{"formula": "WTa3SeTe7", "sg": "Pm", "xc": "r2SCAN+rVV10", "ΔEf [eV atom⁻¹]": -0.35}
{"formula": "InAlAs2", "sg": "P3m1", "xc": "PET-OMat-S (machine-learned potential)", "GH [GPa]": 30.59, "Young's modulus E in the Hill approximation [GPa]": 77.46, "C11 [GPa]": 98.04, "C12 [GPa]": 38.46, "C13 [GPa]": 27.33, "C33 [GPa]": 114.6}
{"formula": "GdPm4Al15", "sg": "R-3m", "xc": "PBE+U", "V/N [Å³/atom]": 20.3}
{"formula": "InGa5Te6", "case": "two-dimensional structure", "xc": "DFT (LDA)", "ionisation energy [eV]": 5.05}
{"formula": "titanium dioxide", "sg": "Fd-3m", "case": "external pressure of 3 GPa", "xc": "DFT-PBE", "conduction-band effective mass [m_0]": 0.93, "experimental value": "TiO2 (anatase, I41/amd) at ambient pressure: electron mass = 1 m_e (single crystal)"}
{"formula": "CuInC2O6", "sg": "R-3", "xc": "DFT-PBEsol", "remark": "without LO-TO splitting", "highest Γ-point phonon frequency [cm^-1]": 1371}
{"formula": "GaTe", "case": "sheet, -0.5% biaxial strain in its plane", "xc": "DFT (LDA)", "conduction-band effective mass [m_0]": 0.31}
{"formula": "alpha-tantalum hemicarbide", "case": "biaxially strained by -1.5% in the (0001) plane", "xc": "DFT-PBEsol", "V/N [Å³/atom]": 13.3, "experimental value": "unstrained Ta2C (P-3m1): volume = 13.77 Å³/atom (293 K, diffraction)"}
{"formula": "TiGeSi", "sg": "F222", "xc": "DFT (r2SCAN)", "density of electronic states g(E) within roughly 0.2 eV on either side of the Fermi level [states/eV per atom]": 0.341}
{"formula": "WGeSiS6", "sg": "P2", "xc": "DFT-PBE", "remark": "doubtful", "V/N [Å³/atom]": 33.0}
{"formula": "RuCo3Si4", "sg": "R3", "xc": "AM05", "calculated band-gap energy [eV]": 0.00}
{"formula": "Pb3Zr2TiO9", "sg": "Pm", "case": "biaxially strained by -2% in the (001) plane", "xc": "DFT-PBEsol", "a-axis length [Å]": 4.133, "b-axis lattice constant [Å]": 3.970, "c [Å]": 12.52, "ρ_calc [g/cm3]": 8.050, "mean NN distance [Å]": 2.042, "shortest O–X distance (X in the first shell) [Å]": 1.812}